rhombohedral Ge3Si5C5Sn3 in R3m, rhombohedral by PET-OMat-S (machine-learned potential) -> mean atomic volume 16.6 Å³/atom
CaMnC2O6 in R-3 by AM05 -> computed E_g 2.07 eV
monoclinic VTi3Si3Ge in Pm, monoclinic, with the lattice vectors of ZrTi3Si3Ge by LDA -> computed E_g 0.00 eV
orthorhombic Si5C7 in Amm2, orthorhombic, external pressure of 0.5 GPa by LDA -> density of states within about 0.4 eV of the Fermi energy 0.234 states/eV per atom
CuPt-ordered Ga0.5Al0.5As, external pressure of 3 GPa by GGA-PBEsol -> lattice parameter along the a axis 3.961 Å, c 19.40 Å, density 4.661 g/cm³, average nearest-neighbour interatomic distance 2.424 Å, mean distance between the arsenic site and the 4 closest atoms 2.425 Å
trigonal NbZr2N3 in P-3m1, trigonal by GGA-PBE -> mean atomic volume 11.6 Å³/atom
CuInSe2 in P-4m2, +3% uniaxial strain along [001], other dimensions held by optB88-vdW -> softest optical mode frequency at q = 0 (negative if unstable) 51.44 cm-1
cubic ZrO2 in Fm-3m, cubic, external pressure of 4 GPa by rigid-ion Morse (force field) (remark: without LO-TO splitting) -> highest optical phonon frequency at Γ 728 cm-1 [observed: ZrO2 (monoclinic, P21/c) at ambient pressure: highest zone-centre phonon 753 cm⁻¹ (powder, Raman spectroscopy)]